At the mTASK level, CeHI2 in R3m, no. 160 shows a maximum spin magnetic moment on a single atom of 0.986 μB.
At the HSE06 level, C6H6Cl6FeO9Ru2 in P-1, no. 2 (at 1.5 GPa) shows a maximum spin magnetic moment on a single atom of 3.541 μB.
According to HSE06+D3(BJ), V2Pt3S4Se6 in P3m1, no. 156 (biaxially strained by -1.5% in the (0001) plane) has a maximum spin magnetic moment on a single atom of 1.349 μB.
At the HSE06 level, FeInO4 in P21/c (on the lattice of RuInO4) shows a maximum spin magnetic moment on a single atom of 3.233 μB.
At the TASK level, CdNiO2 in Pmmm, no. 47 (in the MgNiO2 lattice) shows a maximum spin magnetic moment on a single atom of 1.546 μB.
At the HSE06 level, BaMoF6 in R-3, no. 148 (+1.12% [11-20]/[0001] shear strain) shows a maximum spin magnetic moment on a single atom of 1.730 μB.
According to r2SCAN, Ba2UMnS6 in Fm-3m, no. 225 (+1.5% [110] uniaxial strain) has a maximum spin magnetic moment on a single atom of 4.171 μB, a total energy per atom referenced to zero strain of 1.211 meV/atom and a σ (uniaxial, tension positive) of 1.048 GPa.
At the HSE06 level, Sr3RuFe2Se9 in P-3m1, no. 164 (remark: doubtful) shows a maximum spin magnetic moment on a single atom of 3.447 μB.
At the r2SCAN level, NpCl3 (neptunium trichloride) in P6_3/m, no. 176 (+1.5% [0001] uniaxial strain) shows a maximum spin magnetic moment on a single atom of 3.963 μB, a 50th-percentile optical transition energy of 8.588 eV, a total energy per atom referenced to zero strain of 0.752 meV/atom and a σ (uniaxial, tension positive) of 0.690 GPa.
According to PBEsol, CrRuP in Pnma (+0.8% biaxial strain in the (001) plane) has a maximum spin magnetic moment on a single atom of 2.401 μB, a total energy per atom referenced to zero strain of 1.749 meV/atom and a mean in-plane normal stress in the tension-positive convention of 2.910 GPa.
According to HSE12s, Ba2PrRuO6 in I4/mmm, no. 139 has a maximum spin magnetic moment on a single atom of 1.622 μB. In the lab, Ba2PrRuO6 (P21/c) shows an ordered moment of 2.2 μB (powder, for Pr, 7 K, neutron diffraction).
According to PBEsol, Ru2CoSi in F-43m (on the lattice of Fe2CoSi) has a maximum spin magnetic moment on a single atom of 1.057 μB.
According to PBEsol+U, Ag2MnSiSe4 in I-4, no. 82 (in the Na2MnSiSe4 lattice) has a maximum spin magnetic moment on a single atom of 4.552 μB.
According to HSE06, Li2CrCl4 in C2/m, no. 12 has a maximum spin magnetic moment on a single atom of 3.715 μB.
According to LDA+SOC, Cs2LiCrH6 in P-3m1 (spins ferromagnetic) has a maximum spin magnetic moment on a single atom of 2.893 μB and a magnitude of the largest atomic orbital magnetic moment of 0.022 μB.
According to HSE06, MoPt2S6 in C2/m (on the lattice of MoPt2Se6) has a maximum spin magnetic moment on a single atom of 1.788 μB.
According to HSE06+SOC, C14H24N2NiO15P4 in C2/c, no. 15 has a maximum spin magnetic moment on a single atom of 1.723 μB and a magnitude of the largest atomic orbital magnetic moment of 0.152 μB.
According to r²SCAN+rVV10, ZnLa2MnO6 in R-3, no. 148 has a maximum spin magnetic moment on a single atom of 2.614 μB and a local orbital moment on the most magnetic species of -0.018 μB.
At the HSE06 level, V5Te4 in I4/m, no. 87 (remark: doubtful) shows a maximum spin magnetic moment on a single atom of 1.261 μB.
According to PBEsol+U, CoB2O4 (cobalt metaborate) in C2/c, no. 15 (parallel spins) has a maximum spin magnetic moment on a single atom of 2.690 μB.
At the LDA+U level, NiMoF6 in R-3 (+2.4% uniaxial strain along [0001], other dimensions held) shows a maximum spin magnetic moment on a single atom of 1.702 μB.
According to HLE17, C10H14N4NiO10 in P-1, no. 2 has a maximum spin magnetic moment on a single atom of 1.620 μB.
According to HSE12, MnSn2TaO8 in Imm2, no. 44 has a maximum spin magnetic moment on a single atom of 3.593 μB.
According to LDA, TaV2MoO6 in R3, no. 146 (biaxially strained by +0.8% in the (0001) plane) has a maximum spin magnetic moment on a single atom of 1.498 μB.